Task: estimate the PET-MAD-S 1.6+D3(BJ) (machine-learned potential) result for Al₃As₂Sb in Imm2, no. 44.
Answer: shear modulus (Hill average) 35.11 GPa and Young's modulus (Hill average) 88.68 GPa

Q: What does GFN1-xTB (tight binding) give for ZnIn6GeN8 in P3m1?
A: The shear modulus (Hill average) is 26.87 GPa, the Young's modulus (Hill average) is 71.90 GPa, the elastic constant C11 is 112.1 GPa, the elastic constant C12 is 55.94 GPa, the elastic constant C13 is 51.63 GPa and the elastic constant C33 is 123.5 GPa.

Q: What does PET-OMat-S (machine-learned potential) give for Cu in Fm3̄m, no. 225?
A: The shear modulus (Hill average) is 48.92 GPa, the Young's modulus (Hill average) is 131.9 GPa, the elastic constant C11 is 177.9 GPa, the elastic constant C12 is 128.9 GPa and the elastic constant C44 is 77.51 GPa.
Measurements on Cu (Fm-3m) find a shear modulus of 44 GPa (approximate value), a Young's modulus of 130 GPa (soft), a C11 of 168.4 GPa (single crystal, 300 K), a C12 of 121 GPa (fcc, single crystal) and a C44 of 75.4 GPa (single crystal, 298 K, adiabatic).

Task: estimate the r2SCAN result for Sn in P63/mmc.
Answer: shear modulus (Hill average) 25.45 GPa, Young's modulus (Hill average) 63.93 GPa, elastic constant C11 80.07 GPa, elastic constant C12 28.50 GPa, elastic constant C13 21.24 GPa and elastic constant C33 90.85 GPa
Measurements on Sn (I41/amd) find a shear modulus of 20 GPa and a Young's modulus of 55 GPa (polycrystal, rolled).